Heusler MnFe₂Si, +1.6% biaxial strain in the (110) plane by DFT (LDA) => electronic DOS in a window of about ±0.2 eV centered on the Fermi energy 1.006 states/eV per atom, mean carrier speed at the Fermi energy 1.326 10⁵ m/s, spin polarization P close to the Fermi level 96.30 %, max. atomic spin moment m_s 2.319 μ_B
Ba3Ga2WO9 (P-3m1) by DFT (LDA) (remark: doubtful) => hole effective mass (harmonic mean over directions) 1.246 mₑ
Ba2SrCaSe4 (P2/m) by DFT-r2SCAN => cell volume per atom 32.5 Å³ per atom
Ag₂CdSiSe₃Te (Cm), +3% biaxial strain in the (100) plane, other dimensions held by DFT-HSE06 => calculated VBM–CBM gap 1.06 eV
NaCa₂SbO (P4/mmm) by SOGGA => lowest optical phonon frequency at Γ (imaginary shown as negative) 123.2 1/cm
ordered Mg₀.₂₅Zn₀.₇₅S (P4̄3m), -4.5% biaxial strain in the (001) plane by DFT-PBEsol => energy difference ΔE with respect to the unstrained lattice 23.28 meV atom⁻¹, mean in-plane stress (negative in compression) -4.110 GPa
Ge₅Si₂C (P3m1), +1.5% uniaxial strain along [11-20], other dimensions held by SCAN => electronic DOS in a window of about ±0.2 eV centered on the Fermi energy 0.065 states/eV per atom
BeO (P42/mnm), +4.5% biaxial strain in the (110) plane by DFT-r2SCAN => relative change in the (110) interplanar spacing -2.186 %
ordered Ba₀.₅Sr₁.₅Zn (P4mm) by DFT-HSE06 (remark: without LO-TO splitting) => ω_max(Γ) 109 1/cm
Pb₂NiN₂ (Fmmm) by optB88-vdW => electronic DOS in a window of about ±0.4 eV centered on the Fermi energy 0.672 states/eV per atom, max. atomic spin moment m_s 0.413 μ_B
WNbGe₂Si₂ (Cm) by DFT-PBEsol => intrinsic resistivity at 300 K 15.7 μΩ·cm
ordered InSb₀.₇₅As₀.₂₅ (Pm3̄m) by SCAN+rVV10 => electronic DOS in a window of about ±0.4 eV centered on the Fermi energy 0.540 states/eV per atom
Mg₂Hg₃Zn₃Te₈ (P3m1) by r2SCAN+D3(BJ) => calculated VBM–CBM gap 0.52 eV
ordered In₀.₆₂₅Al₀.₃₇₅N (Cm) by DFT-r2SCAN (remark: without LO-TO splitting) => ω_max(Γ) 732 1/cm
Mg2SrO3 (P-3m1) by PET-OMAD-S (machine-learned potential) => G_Hill 80.98 GPa, Young's modulus E in the Hill approximation 199.9 GPa, elastic stiffness c11 224.1 GPa, elastic stiffness c12 88.70 GPa, elastic stiffness c13 51.18 GPa, elastic stiffness c33 298.9 GPa
L12 Fe₃Ge by DFT-HSE06 => cell volume per atom 12.8 Å³ per atom; vs experiment: Fe3Ge (P63/mmc): volume = 12.21 Å³/atom (diffraction)
Ni₅PtCo₂ (I4/mmm) by OFR2 => electronic DOS in a window of about ±0.4 eV centered on the Fermi energy 1.217 states/eV per atom, spin polarization P close to the Fermi level -69.41 %, max. atomic spin moment m_s 1.773 μ_B
Ti₂CoAl₂ (I4mm) by AM05 => electronic DOS in a window of about ±0.4 eV centered on the Fermi energy 0.843 states/eV per atom
Ba2CaLaSb2 (P-4m2) by PET-MAD-S 1.6 (machine-learned potential) => lowest optical phonon frequency at Γ (imaginary shown as negative) 55.41 1/cm
TaTi₂Si₃C₆ (P3m1) by PET-MAD-S 1.6 (machine-learned potential) => G_Hill 108.8 GPa, Young's modulus E in the Hill approximation 274.1 GPa, elastic stiffness c11 360.8 GPa, elastic stiffness c12 102.4 GPa, elastic stiffness c13 96.57 GPa, elastic stiffness c33 399.4 GPa
Hf₆N₂O (P3̄1m), at 2.5 GPa by DFT-r2SCAN => cell volume per atom 15.1 Å³ per atom
GeSi₅C₆ (P31m) by DFT-r2SCAN => calculated smallest direct gap 2.707 eV
Y2FeZnC (P4/mmm), +3.6% uniaxial strain along [110] by DFT-HSE06 => calculated VBM–CBM gap 0.00 eV
LiInTe2 (P-3m1), at 4 GPa by DFT-r2SCAN => calculated smallest direct gap 1.306 eV; vs experiment: LiInTe2 (tetragonal, I-42d) at ambient pressure: band gap = 1.5 eV (direct)